DFT results

At the EAM (force field) level, Ta5Mo (space group P-3m1) (remark: without LO-TO splitting) shows a maximum zone-center phonon frequency (no LO-TO splitting) of 190 cm⁻¹.
According to GFN1-xTB (tight binding), VTiCN (space group R3m) (remark: without LO-TO splitting) has a maximum zone-center phonon frequency (no LO-TO splitting) of 564 cm⁻¹.
According to PET-MAD-S 1.6 (machine-learned potential), VPdAl2 (space group P4/mmm) (remark: without LO-TO splitting) has a maximum zone-center phonon frequency (no LO-TO splitting) of 369 cm⁻¹.
At the MACE-MPA-0 (machine-learned potential) level, Y2Mn2CoRuGe4 (space group C222) (remark: without LO-TO splitting) shows a maximum zone-center phonon frequency (no LO-TO splitting) of 263 cm⁻¹.
According to r2SCAN meta-GGA, ZrGeO4 (space group I41/a) (-1.5% biaxial strain in the (001) plane) (remark: without LO-TO splitting) has a maximum zone-center phonon frequency (no LO-TO splitting) of 818 cm⁻¹. As measured, unstrained ZrGeO4 (I41/a) has a highest zone-centre phonon of 802 cm⁻¹ (powder, Raman spectroscopy).
At the PET-MAD-S 1.6 (machine-learned potential) level, Nb4Mn (space group I4/m) (+3% isotropic strain within the (001) plane) (remark: without LO-TO splitting) shows a maximum zone-center phonon frequency (no LO-TO splitting) of 231 cm⁻¹.
According to HISS, SrZnSi (space group P63/mmc) (remark: without LO-TO splitting) has a maximum zone-center phonon frequency (no LO-TO splitting) of 302 cm⁻¹.
At the r2SCAN meta-GGA level, ordered Ge0.25Si0.75O2 (space group C2/m) (remark: without LO-TO splitting) shows a maximum zone-center phonon frequency (no LO-TO splitting) of 931 cm⁻¹.